compound, space group, system, method, remark, result, observed
hafnium zirconium oxide HfZrO4, P-421m, -, PBE, -, wavenumber of the lowest-lying optical phonon at the Brillouin zone centre (negative if imaginary) 93.40 cm⁻¹; average ε∞ 4.870; long-wavelength refractive index n∞ averaged over polarisation directions 2.207; birefringence (ne − no) 0.140, -
Cd8S7Se, P3m1, uniaxial strain ∥ [1-100]: +4.5%, LDA, -, length of lattice vector a 4.218 Å; c-axis lattice parameter 26.45 Å; ρ 5.071 g/cc; nearest-neighbor distance averaged over all atoms 2.510 Å; min. S–1NN distance 2.497 Å; maximum distance from S to its first-shell neighbors 2.525 Å, -
Li2Be2CSe, P4mm, -, PBE+D3(BJ), -, incompressibility 85 GPa, -
Si2GeO6, C222, -, r²SCAN, -, CBM effective mass 0.54 m_0, -
Ba2PSbO6, Fm-3m, -, PBE, -, aggregate shear-wave velocity VS 3.223 km/s; elastic Debye temperature θD 449.4 K, -
tungsten niobium oxide WNbO4, Pmmm, -, r²SCAN, "doubtful: the average over energy may be far from the value at the Fermi level itself, and can even change the other way", "near-Fermi-level density of states (DOS, window half-width ≈ 0.4 eV) 0.433 states/eV per atom", -
intermetallic MgMn6Sn6, P6/mmm, "-1.5% biaxial strain in (0001), no Poisson relaxation", PBEsol, -, "near-Fermi-level density of states (DOS, window half-width ≈ 0.4 eV) 0.613 states/eV per atom; spin polarization near EF -25.07 %; largest single-site spin moment (m_max) 2.240 μB; strain energy Es 7.774 meV atom⁻¹; average in-plane stress (tensile positive) -4.843 GPa", "unstrained MgMn6Sn6 (P6/mmm): ordered moment 2.29 μB (single crystal, for Mn, 5 K, single-crystal neutron diffraction)"
CSi11, C2, -, GFN1-xTB (tight binding), -, computed Eg (direct) 0.458 eV, -